First-principles data

SCAN gives NiFe (P4/mmm) (cell parameters taken from FePd) an electronic density of states near the Fermi level (within about 0.2 eV) of 0.901 states/eV per atom, an average v_F of 4.073 10⁵ m/s, a spin polarization P close to the Fermi level of -64.92 % and a largest on-site spin moment of 3.173 μ_B. Experimentally, unstrained NiFe (alloy, Fm-3m) has an ordered moment of 2.6 μB (for Fe, neutron diffuse scattering). r²SCAN predicts that rock-salt HfC ((110)-plane biaxial strain: +1.5%) has an electronic density of states near the Fermi level (within about 0.2 eV) of 0.120 states/eV per atom, an elastic strain energy of 9.315 meV/atom and a direction-averaged in-plane stress σ_ip (positive for tension) of 8.148 GPa. LDA gives L10 PtZn (cell parameters taken from FePt) an electronic density of states near the Fermi level (within about 0.2 eV) of 0.248 states/eV per atom and an average v_F of 11.69 10⁵ m/s. PW91 gives NbTaCN (P3m1) (pressurized to 7.5 GPa) an electronic density of states near the Fermi level (within about 0.2 eV) of 0.399 states/eV per atom and an average v_F of 4.544 10⁵ m/s. PBEsol gives PbHgNa2Li4 (P4/mmm) an electronic density of states near the Fermi level (within about 0.2 eV) of 0.424 states/eV per atom. PBE gives Ni2LaSi2 (I4/mmm) an electronic density of states near the Fermi level (within about 0.2 eV) of 0.773 states/eV per atom. PBEsol predicts that Bi2Se (I4_1/amd) has an electronic density of states near the Fermi level (within about 0.2 eV) of 0.235 states/eV per atom. LDA predicts that ReMoS2Se2 (P-6m2) has an electronic density of states near the Fermi level (within about 0.2 eV) of 0.383 states/eV per atom. LDA (VWN) gives Co6MoNb (P-6m2) an electronic density of states near the Fermi level (within about 0.2 eV) of 1.034 states/eV per atom and a largest on-site spin moment of 0.000 μ_B. optB88-vdW gives VTaH (Cm) an electronic density of states near the Fermi level (within about 0.2 eV) of 0.640 states/eV per atom and an average v_F of 4.350 10⁵ m/s. PBE predicts that PbAu2Na2Ge (Cm) (+4.5% biaxial strain in (001), no Poisson relaxation) has an electronic density of states near the Fermi level (within about 0.2 eV) of 0.292 states/eV per atom, an elastic strain energy of 26.11 meV/atom and a direction-averaged in-plane stress σ_ip (positive for tension) of 3.454 GPa. r²SCAN gives MoSiC2 (P-4m2) ((001)-plane biaxial strain: +3%) an electronic density of states near the Fermi level (within about 0.2 eV) of 0.655 states/eV per atom, an average v_F of 3.933 10⁵ m/s and a direction-averaged in-plane stress σ_ip (positive for tension) of 7.964 GPa. PBE predicts that Cd2PbP2 (P-4m2) has an electronic density of states near the Fermi level (within about 0.2 eV) of 0.444 states/eV per atom, a G_VRH of 12.42 GPa, an E_VRH of 34.67 GPa, a C11 of 80.55 GPa, a C12 of 32.73 GPa and a C13 of 44.47 GPa. r²SCAN predicts that GaNiTi (P-62m) has an electronic density of states near the Fermi level (within about 0.2 eV) of 0.506 states/eV per atom. PBE predicts that Fe2SeTe (P-6m2) (+3% strain applied along the [1-100] axis) has an electronic density of states near the Fermi level (within about 0.2 eV) of 0.972 states/eV per atom, a spin polarization P close to the Fermi level of -28.72 % and a largest on-site spin moment of 1.742 μ_B. r²SCAN gives CrB-type CaSi (ε = -3% along [010], all other strain components zero) an electronic density of states near the Fermi level (within about 0.2 eV) of 0.346 states/eV per atom and an average v_F of 3.778 10⁵ m/s. PBE+D3(BJ) predicts that NbMoS4 (P-6m2) ((0001)-plane biaxial strain: +2.4%) has an electronic density of states near the Fermi level (within about 0.2 eV) of 0.462 states/eV per atom, an elastic strain energy of 16.09 meV/atom and a direction-averaged in-plane stress σ_ip (positive for tension) of 5.729 GPa. r²SCAN predicts that Al2NiW (Fm-3m) has an electronic density of states near the Fermi level (within about 0.2 eV) of 0.760 states/eV per atom and an average v_F of 4.271 10⁵ m/s. r²SCAN predicts that TaN (P6_3/mmc) (-1.5% biaxial strain in (11-20), no Poisson relaxation) has an electronic density of states near the Fermi level (within about 0.2 eV) of 0.141 states/eV per atom, an elastic strain energy of 13.56 meV/atom and a direction-averaged in-plane stress σ_ip (positive for tension) of -13.66 GPa. PBE gives AlRhRu (I4mm) an electronic density of states near the Fermi level (within about 0.2 eV) of 1.383 states/eV per atom and an average v_F of 2.502 10⁵ m/s. r2SCAN+D3(BJ) gives Ba2C (R-3m) (cell parameters taken from Ba2N) (remark: doubtful) an electronic density of states near the Fermi level (within about 0.2 eV) of 0.919 states/eV per atom. PBE gives a sheet of ZrSnSe4 (+4.8% uniaxial strain in its plane, at right angles to a shortest lattice vector) an electronic density of states near the Fermi level (within about 0.2 eV) of 0.184 states/eV per atom. r²SCAN gives NiPt3GeSi3 (Pm) an electronic density of states near the Fermi level (within about 0.2 eV) of 0.272 states/eV per atom. PBEsol gives a free-standing 2D crystal of VHfO4 (remark: doubtful: the average over energy may be far from the value at the Fermi level itself, and can even change the other way) an electronic density of states near the Fermi level (within about 0.2 eV) of 0.654 states/eV per atom.